Calculated properties

CrVO4-type FeVO<sub>4</sub> / r²SCAN+U / largest spin moment within a sphere: 3.99 μB / best other order less best altermagnet: -2.8 meV per magnetic atom; vs experimental value: FeVO4 (P-1): ordered moment 4.51 μB (for Fe, the largest of three sites, along the ellipse's major axis, at 2 K, by neutron diffraction)
Ni<sub>4</sub>AgIn [#216] / r2SCAN meta-GGA / magnetisation: 0.24 T / spin polarisation at Fermi level: -46 %
Sr2Pt4Si2As [I-4m2] / r2SCAN meta-GGA / bulk modulus: 114 GPa
Pt<sub>3</sub>AuZn<sub>2</sub> [#123] / r2SCAN meta-GGA / states at the Fermi level per eV per atom of its element (Pt 5d): 0.28 / states at the Fermi level per eV per atom of its element (Au 5d): 0.17 / states at the Fermi level per eV per atom of its element (Zn 3d): 0.010
RaY2Si2O7F2 [No. 2] / r2SCAN meta-GGA / electrons per atom (filled shells, F 2p): 5.6 / band centre from the valence band top (filled shells, F 2p): -3.07 eV
HfIrGe [#189] / r2SCAN meta-GGA / electrons per atom (filled shells, Ge 4p): 3.0 / band centre from the Fermi level (filled shells, Ge 4p): -4.49 eV
Cs2PCl6 [Fm-3m] / r²SCAN+rVV10 / energy above hull: 0.0 meV/atom / cohesive energy: 2.97 eV/atom / density: 3.30 g/cm³
LaPoCl [#129] / r²SCAN+rVV10 / shear modulus: 28.7 GPa / Young's modulus: 74.0 GPa / Poisson ratio: 0.29 / density: 7.17 g/cm³ / hydrostatic bulk modulus: 58.4 GPa / universal anisotropy index: 0.26
AmGeF7 [P21] / r2SCAN meta-GGA / formation energy: -3.27 eV per atom
Pd<sub>2</sub>AgAl [#123] / r2SCAN meta-GGA / volume: 15.1 Å³ per atom
Y<sub>4</sub>BiAsTe<sub>2</sub> [#10] / r²SCAN+rVV10 / elastic constant (C46): 21.4 GPa
YFeCrO<sub>5</sub> [#14] / r²SCAN+U / gap slope with pressure: -11.9 meV/GPa / theoretical gap slope with log volume: 2.08 eV / theoretical least direct gap slope with log volume: 0.80 eV / log moment slope with log volume: 0.19 / hydrostatic bulk modulus: 174 GPa
Rb<sub>3</sub>Ce<sub>2</sub>AcTe<sub>6</sub> [#12] / r²SCAN+rVV10 / sizes of spin moments (with spin-orbit coupling, Ce): 1.04 μB
RaNiOsO<sub>6</sub> [#149] / HSE06 hybrid DFT / sizes of the largest moments within atomic spheres (Ni): 1.68 μB
LaErS<sub>3</sub> [#11] / r²SCAN shifted to the HSE06 gap (remark: 4f levels left out) / theoretical onset above band gap: 0.93 eV / onset of direct absorption at 10 per μm: 3.44 eV / direct absorption at 589 nm: 0.26 per μm / efficiency of an ideal solar cell 0.5 μm thick by direct absorption: 9.9 %
ordered V<sub>3</sub>Sn<sub>0.5</sub>Ge<sub>0.5</sub> [#38] / r2SCAN meta-GGA / electrons per atom (filled shells, Ge 4s): 1.4 / band centre from the Fermi level (filled shells, Ge 4s): -9.53 eV / electrons per atom (filled shells, Ge 4p): 3.3 / band centre from the Fermi level (filled shells, Ge 4p): -3.60 eV
Mg<sub>2</sub>Nb<sub>2</sub>VO<sub>8</sub> [#15] / r²SCAN+U / volume: 11.2 Å³ per atom
CrPt2Si3 [Pmc21] / r2SCAN meta-GGA / resistivity times mean free path along worst axis: 74.4 ×10⁻¹⁶ Ω m²
La<sub>5</sub>Sc [#155] / r2SCAN meta-GGA / formation energy: 0.03 eV per atom
ULi2K2S4 [C2/m] / r2SCAN meta-GGA / band centre from the valence band top (filled shells, S 3p): -2.93 eV
C7H9NO3 [P212121] / HSE06 hybrid DFT / theoretical least direct gap: 4.03 eV / theoretical band gap with spin-orbit coupling: 4.02 eV
ordered Ba<sub>0.5</sub>Ca<sub>0.5</sub>Al<sub>2</sub> [#164] / r2SCAN meta-GGA / electrons per atom (filled shells, Ba 5p): 5.9 / band centre from the Fermi level (filled shells, Ba 5p): -13.55 eV / electrons per atom (filled shells, Al 3p): 2.5 / band centre from the Fermi level (filled shells, Al 3p): -2.55 eV
Ca5SnSe6 [C2/m] / r²SCAN with spin–orbit coupling / valence spin splitting: 0.00 meV / valence spin splitting coefficient α: 0.00 eV Å / conduction spin splitting: 0.00 meV / conduction spin splitting coefficient α: 0.00 eV Å
Ni<sub>2</sub>MnSe<sub>3</sub> [#11] / r²SCAN+rVV10 / mean Bader basin volume (Ni): 11.9 Å³ / mean Bader basin volume (Mn): 10.9 Å³ / mean Bader basin volume (Se): 26.1 Å³
Ba<sub>6</sub>Ag<sub>5</sub>Zn [#65] / r2SCAN meta-GGA / interband ε2 (0.5 eV): 22 / interband ε2 (0.75 eV): 6.6 / interband ε2 (1 eV): 5.0 / interband ε2 (1.25 eV): 8.0 / interband ε2 (1.5 eV): 7.6 / interband ε2 (2 eV): 5.0
Co<sub>4</sub>Ir<sub>3</sub> [#71] / r2SCAN meta-GGA / sizes of spin moments (with spin-orbit coupling, Co): 1.99 μB
NaSbI<sub>4</sub> [#12] / r²SCAN with spin–orbit coupling / valence spin splitting: 0.00 meV / valence spin splitting coefficient α: 0.00 eV Å / conduction spin splitting: 0.00 meV / conduction spin splitting coefficient α: 0.00 eV Å
Tl2CrUCl8 [P-1] / r²SCAN+U+rVV10 / site moments (Cr): 3.40 μB / site moments (U): 1.89 μB
Ca<sub>5</sub>Sb<sub>2</sub>Te<sub>2</sub> [#64] / r²SCAN+rVV10 / elastic constant (C44): 29.0 GPa / elastic constant (C55): 23.7 GPa / elastic constant (C66): 15.2 GPa
Pt15AgZn4 [P4/mmm] / r2SCAN meta-GGA / mean Bader basin volume (Pt): 16.5 Å³ / mean Bader basin volume (Ag): 13.3 Å³ / mean Bader basin volume (Zn): 9.7 Å³
C<sub>2</sub>H<sub>8</sub>Co<sub>2</sub>O<sub>8</sub>P<sub>2</sub> [#14] / r²SCAN+rVV10 / electron mass (along a): 16 m_e
Cs<sub>3</sub>U<sub>3</sub>SnS<sub>8</sub> [#166] / r²SCAN+rVV10 / theoretical whole band gap of the insulating spin: 1.71 eV